Simulation summary

| compound | symmetry | case | theory | remark | result | experiment |
|---|---|---|---|---|---|---|
| calcium fluoride (CaF2) | Pmc21, No. 26 | - | PW91 | - | volume 15 Å³/atom | CaF2 (Fm-3m): volume 13.59 Å³/atom (298 K, diffraction) |
| TaRu | P4/mmm | -2% biaxial strain in the (001) plane | PBE | - | strain normal to the (001) plane 2.535 % | - |
| NaTlO | P4/nmm, No. 129 | - | PBE | - | formation energy -0.7 eV/atom | - |
| rubidium fluorosulfite (RbSO2F) | P21/m, No. 11 | biaxially strained by +2% in the (001) plane | SevenNet-0 (machine-learned potential) | - | energy relative to the unstrained cell 1.480 meV/atom; mean in-plane stress, positive in tension 0.551 GPa | - |
| Al2GaB2As5 | Imm2, No. 44 | -2% uniaxial strain parallel to [100] | r2SCAN | without LO-TO splitting | highest zone-center phonon 623 cm-1 | - |
| Sn3ScSi4 | Pm-3m, No. 221 | biaxially strained by +1.5% in the (001) plane | r2SCAN+rVV10 | - | density of states within about 0.2 eV of the Fermi level 0.588 states/eV per atom | - |
| Ta6O13 | C2/m | - | PBE | - | calculated band gap 0.0 eV | - |
| SnZn2GeO6 | R3, No. 146 | +2.25% biaxial strain in (0001), no Poisson relaxation | PBEsol | - | electron effective mass 0.18 m_e | - |
| Cd3Zn2Mg3Se8 | Pm, No. 6 | - | PBE | - | calculated smallest direct gap 1.203 eV | - |
| ordered PtGe0.5Si0.5 | Pmn21, No. 31 | - | PBEsol | - | volume 16 Å³/atom | - |
| SnSi2 | I4/mmm | - | r2SCAN | - | formation energy 0.6 eV/atom | - |
| V4CN3 | Pm-3m, No. 221 | P = 7.5 GPa | LDA | - | density of states within about 0.2 eV of the Fermi level 0.690 states/eV per atom | - |
| Al6CuNi5 | Cmmm, No. 65 | - | LDA | - | density of states within about 0.4 eV of the Fermi level 0.345 states/eV per atom | - |
| titanium dioxide (TiO2) | P42/nmc, No. 137 | P = 4 GPa | LDA | - | volume 9 Å³/atom | TiO2 (P42/mnm) at ambient pressure: volume 10.41 Å³/atom (diffraction) |
| NiFe2 | P-3m1, No. 164 | - | PBE | - | magnetic moment 1.9 μB/atom | - |
| θ-tantalum nitride | - | biaxially strained by +3% in the (0001) plane | PBE | - | lattice constant a 3.041 Å; lattice constant c 2.872 Å; density 14.08 g/cm³; mean distance to the nearest neighbour 2.268 Å; shortest distance from Ta to its first shell of neighbours 2.268 Å; longest distance from Ta to its first shell of neighbours 2.268 Å | unstrained TaN (phase not stated): density 13.7 g/cm³; unstrained TaN (δ, WC type, P-6m2): a = 2.925, c = 2.876 Å (N-deficient, TaN0.80-TaN0.90) |
| PtSrSb | P-6m2, No. 187 | biaxially strained by +0.75% in the (0001) plane | PBEsol | - | density of states within about 0.2 eV of the Fermi level 0.472 states/eV per atom; mean Fermi velocity 6.188 10⁵ m/s; energy relative to the unstrained cell 1.565 meV/atom; mean in-plane stress, positive in tension 1.315 GPa | - |
| WVZrC2 | R3m, No. 160 | - | PET-OMAD-S (machine-learned potential) | - | shear modulus (Hill average) 107.8 GPa; Young's modulus (Hill average) 279.3 GPa; elastic constant C11 402.0 GPa; elastic constant C12 113.2 GPa; elastic constant C13 154.1 GPa; elastic constant C33 400.0 GPa | - |
| ordered Ge0.5Si1.5C3 | Cm, No. 8 | biaxially strained by +1% in the (001) plane | PBEsol+D3 | - | density of states within about 0.2 eV of the Fermi level 0.158 states/eV per atom | - |
| HfSn2S5Se | P3m1 | - | PBE+D3(BJ) | - | formation energy -0.9 eV/atom | - |
| AlCuAsCl | R3m, No. 160 | - | PET-OMat-S (machine-learned potential) | - | formation energy -0.5 eV/atom | - |
| SnSi2O6 | C2, No. 5 | - | PBE | doubtful: it includes the strain energy of another functional's geometry | formation energy -2.2 eV/atom | - |
| MoHfN2 | P-6m2, No. 187 | -2% uniaxial strain parallel to [1-100] | PBE | - | density of states within about 0.2 eV of the Fermi level 0.264 states/eV per atom; mean Fermi velocity 2.622 10⁵ m/s; energy relative to the unstrained cell 6.119 meV/atom; uniaxial stress, positive in tension -8.975 GPa | - |
| SnHf2O6 | Immm, No. 71 | - | PBE | - | density 9.540 g/cm³; mean distance to the nearest neighbour 2.195 Å; lattice constant a 3.565 Å; lattice constant b 5.101 Å; lattice constant c 10.95 Å; mean distance from the Sn site to its 8 nearest neighbours 2.217 Å | - |